DFT results

crystal  space group  system  measured  functional  remark  result
calcite-type indium orthoborate  -  -1.5% biaxial strain parallel to (0001)  unstrained InBO3 (R-3c): a = 4.822, c = 15.438 Å (296 K, diffraction)  PBEsol  -  lattice constant a 4.783 Å; lattice constant c 15.74 Å; density 5.547 g/cm³; mean distance to the nearest neighbour 1.534 Å; shortest distance from B to its first shell of neighbours 1.378 Å; longest distance from B to its first shell of neighbours 1.378 Å
Mn$_{6}$RuPtN$_{2}$  P4/mmm, tetragonal  -2% biaxial strain parallel to (110)  -  PBE  doubtful  lattice constant a 3.879 Å; lattice constant c 7.599 Å; density 9.504 g/cm³; mean distance to the nearest neighbour 2.067 Å; shortest distance from N to its first shell of neighbours 1.895 Å; longest distance from N to its first shell of neighbours 1.944 Å
rutile GeO2  P42/mnm  -  a = 4.395, c = 2.86 Å (X-ray diffraction), density = 6.3 g/cm³ (tetragonal)  PBE  -  lattice constant a 4.489 Å; lattice constant c 2.906 Å; density 5.933 g/cm³; mean distance to the nearest neighbour 1.900 Å; shortest distance from Ge to its first shell of neighbours 1.900 Å; longest distance from Ge to its first shell of neighbours 1.950 Å
rutile ferrous fluoride  -  +0.5% [001] uniaxial strain  unstrained FeF2 (rutile, P42/mnm): density = 4.28 g/cm³; unstrained FeF2 (tP6, P42/mnm): a = 4.7 Å  PBE  -  lattice constant a 4.715 Å; lattice constant c 3.366 Å; density 4.165 g/cm³; mean distance to the nearest neighbour 1.995 Å; shortest distance from Fe to its first shell of neighbours 1.995 Å; longest distance from Fe to its first shell of neighbours 2.151 Å
BeSnCTe  I212121  at 3 GPa  -  r²SCAN  -  lattice constant a 5.101 Å; lattice constant b 5.179 Å; lattice constant c 11.35 Å; density 5.920 g/cm³; mean distance to the nearest neighbour 2.133 Å; shortest distance from Te to its first shell of neighbours 2.616 Å
NbOBrI  -  sheet  -  PBE  -  lattice constant a 3.933 Å; lattice constant b 7.258 Å; height between the outermost atoms 4.592 Å
Pb2BiTaO6  Amm2  +1.5% biaxial strain in the (100) plane  -  PBEsol  -  lattice constant a 7.990 Å; lattice constant b 6.425 Å; lattice constant c 6.614 Å; density 8.806 g/cm³; mean distance to the nearest neighbour 2.074 Å; shortest distance from Ta to its first shell of neighbours 1.844 Å
CuIn2  P-3m1  at 2 GPa  -  PBEsol  -  lattice constant a 3.274 Å; lattice constant c 6.282 Å; density 8.346 g/cm³; mean distance to the nearest neighbour 2.673 Å; shortest distance from In to its first shell of neighbours 2.673 Å; longest distance from In to its first shell of neighbours 2.673 Å